Formula, Symmetry, System, Theory, Remark, Calculated band gap E_g [eV], expt.
tetragonal VCs₂F₄, I4/mmm, -, HSE06, -, 3.55, -
F, Fmmm, at 3 GPa, PBEsol+D3, -, 1.96, -
orthorhombic CuGeO₃, -, -, r2SCAN, not the ground state, 1.01, "optical gap 3.5 eV (roughly, at an unstated temperature, from the absorption edge)"
WMoTiC3, P-6, -, revTPSS, -, 0.00, -
cubic AlAs, -, +2.4% shear deformation between [001] and [110], DSH, -, 2.11, unstrained AlAs (F-43m): band gap 2.16 eV (298 K)
1T-HfS₂, P-3m1, "[11-20] axis strained by -4.5%, remaining dimensions unchanged", HSE06+D3(BJ), -, 1.32, unstrained HfS2 (P-3m1): band gap 1.96 eV
rhombohedral Ga₃PO₇, R3m, -, LDA (VWN), -, 3.40, -
monoclinic In₂SbGaAlAs₅, Cm, -, HSE06, -, 0.67, -
monoclinic BiMg₂Ag₃O₆, C2/m, -, HSE06, -, 1.56, -
monoclinic In₃Na₂BrCl₄, C2/m, -, r2SCAN, -, 2.19, -
Li2ClI, I-42d, -1.5% biaxial strain in the (001) plane, evGW0@PBEsol, -, 6.86, -
tetragonal InZrSi₂, P4/mmm, -, HSE06, -, 0.00, -
monoclinic InAg₂Cu₂, Cm, -, LDA, -, 0.00, -
monoclinic YClBr₂, C2/m, (001) in-plane biaxial strain of +2.25%, DD-r2SCANH, -, 7.17, -
CdTl4Sb4Te, R3m, -, HSE12s, -, 0.00, -
triclinic SnGe₇Si₄, P1, (001) in-plane biaxial strain of +0.8%, HISS+SOC, -, 1.02, -
Ga3AlPAs3, Pmm2, -, HSE06, -, 1.90, -
monoclinic HfHgAg₂STe₃, Cm, -, PBEsol, -, 0.16, -
double perovskite La₂MgGeO₆, -, -, DD-r2SCANH, -, 6.94, -
tetragonal NiIrW₂, P4/mmm, -, HSE06, -, 0.00, -
NaRuF6, R-3, "+1% biaxial strain in the (0001) plane, other dimensions held", LDA, -, 0.92, -
monoclinic Cd₂MgCl₆, C2/m, -, HSE06+D3(BJ), -, 5.23, -
TiRh2Li, P4/mmm, -, HSEsol, -, 0.00, -
orthorhombic CuCoWTi, Pmmm, -, HSE06, -, 0.00, -